Computed values

According to DFT-PBEsol, CrPt7 [No. 139] (-3% uniaxial strain along [001]) has a volume per atom of 14.6 A^3/atom. At the PET-MAD-S 1.6 (machine-learned potential) level, RaSiCl6 [No. 148] shows an elastic stiffness constant C44 of 12.42 GPa, a ν_VRH of 0.270, a longitudinal wave speed c_L in a polycrystal of 3.071 km/s, a polycrystalline shear wave velocity of 1.724 km/s and a Debye temperature derived from elastic moduli of 194.7 K. At the DFT-r2SCAN level, strontium pyrotantalate [No. 36] (+1.5% uniaxial strain along [010]) shows a unit-cell parameter a of 3.956 Å, a unit-cell parameter b of 27.77 Å, a unit cell dimension c of 5.696 Å, a D_calc of 6.891 g/cm3, a mean nearest-neighbour (NN) spacing of 2.050 Å and a shortest center-to-vertex distance in the O coordination polyhedron of 1.872 Å. As measured, Sr2Ta2O7 (Cmc21) has a = 3.94, b = 27.15, c = 5.692 Å (diffraction, on the paper's own axes). At the DFT-PBEsol level, CdAlPS [R3m] shows a Debye temperature derived from elastic moduli of 337.4 K.